{"compound": "B20 CoSi", "space_group": "P2₁3", "system": "uniaxially strained by +1.5% along [111]", "method": "DFT-r2SCAN", "lattice constant a [Å]": 4.393, "density [g/cm³]": 6.817, "mean distance to the nearest neighbour [Å]": 2.296, "shortest distance from Co to its first shell of neighbours [Å]": 2.290, "longest distance from Co to its first shell of neighbours [Å]": 2.733, "mean transverse strain [%]": -0.396, "experiment": "unstrained CoSi (P213): density = 6.58 g/cm³; unstrained CoSi (cubic, P213): a = 4.444 Å"}
{"compound": "ZnPdLaGe₂", "space_group": "I-4m2", "system": "(110) in-plane biaxial strain of +1%", "method": "DFT-r2SCAN", "lattice constant a [Å]": 4.268, "lattice constant c [Å]": 10.73, "density [g/cm³]": 7.744, "mean distance to the nearest neighbour [Å]": 2.691, "shortest distance from La to its first shell of neighbours [Å]": 3.249, "longest distance from La to its first shell of neighbours [Å]": 3.429}
{"compound": "delafossite InAgO₂", "space_group": "R-3m", "method": "DFT-PBEsol", "lattice constant a [Å]": 3.275, "lattice constant c [Å]": 18.83, "density [g/cm³]": 7.253, "mean distance to the nearest neighbour [Å]": 2.093, "shortest distance from In to its first shell of neighbours [Å]": 2.174, "longest distance from In to its first shell of neighbours [Å]": 2.174, "experiment": "a = 3.276, c = 18.875 Å (3-layer polytype, powder X-ray diffraction)"}
{"compound": "AuKC₂", "space_group": "P4/mmm", "method": "DFT-HSE06", "lattice constant a [Å]": 4.326, "lattice constant c [Å]": 5.207, "density [g/cm³]": 4.432, "mean distance to the nearest neighbour [Å]": 1.895}
{"compound": "Cd₂OS", "space_group": "I-42d", "method": "DFT-HSE06", "lattice constant a [Å]": 5.493, "lattice constant c [Å]": 10.78, "density [g/cm³]": 5.574, "mean distance to the nearest neighbour [Å]": 2.293, "mean distance from Cd to its 2 nearest neighbours [Å]": 2.212}
{"compound": "AcBr₂I", "space_group": "Cmcm", "system": "uniaxially strained by +1% along [010]", "method": "DFT-r2SCAN", "lattice constant a [Å]": 4.739, "lattice constant b [Å]": 12.44, "lattice constant c [Å]": 9.521, "density [g/cm³]": 6.077, "mean distance to the nearest neighbour [Å]": 3.241, "shortest distance from Br to its first shell of neighbours [Å]": 3.185}
{"compound": "CdB₂", "space_group": "P6/mmm", "method": "DFT-r2SCAN", "lattice constant a [Å]": 3.139, "lattice constant c [Å]": 3.890, "density [g/cm³]": 6.704, "mean distance to the nearest neighbour [Å]": 2.094, "mean distance from Cd to its 12 nearest neighbours [Å]": 2.658}
{"compound": "Cs3RbTe2", "space_group": "P-4m2", "system": "-0.75% biaxial strain in the (001) plane", "method": "DFT-r2SCAN", "lattice constant a [Å]": 6.226, "lattice constant c [Å]": 8.930, "density [g/cm³]": 3.547, "mean distance to the nearest neighbour [Å]": 3.820, "shortest distance from Rb to its first shell of neighbours [Å]": 3.799, "longest distance from Rb to its first shell of neighbours [Å]": 3.799}
{"compound": "Ba₂SeH₂", "space_group": "I4/mmm", "method": "DFT-HSE06", "lattice constant a [Å]": 4.186, "lattice constant c [Å]": 13.84, "density [g/cm³]": 4.871, "mean distance to the nearest neighbour [Å]": 2.807, "shortest distance from Ba to its first shell of neighbours [Å]": 2.634, "longest distance from Ba to its first shell of neighbours [Å]": 2.634}
{"compound": "A15 AuNb₃", "system": "(111) in-plane biaxial strain of -1.5%", "method": "DFT-r2SCAN", "lattice constant a [Å]": 5.200, "density [g/cm³]": 11.24, "mean distance to the nearest neighbour [Å]": 2.674, "shortest distance from Nb to its first shell of neighbours [Å]": 2.601, "longest distance from Nb to its first shell of neighbours [Å]": 3.261, "strain normal to the (111) plane [%]": 2.035, "experiment": "unstrained AuNb3 (A15, Pm-3n): a = 5.21 Å"}
{"compound": "MoW₂TaSi₈", "space_group": "Pmmm", "method": "DFT-r2SCAN", "lattice constant a [Å]": 3.217, "lattice constant b [Å]": 6.449, "lattice constant c [Å]": 7.898, "density [g/cm³]": 8.810, "mean distance to the nearest neighbour [Å]": 2.613}
{"compound": "GeS₂", "space_group": "Ibam", "method": "DFT-PBEsol", "remark": "doubtful", "lattice constant a [Å]": 6.670, "lattice constant b [Å]": 8.407}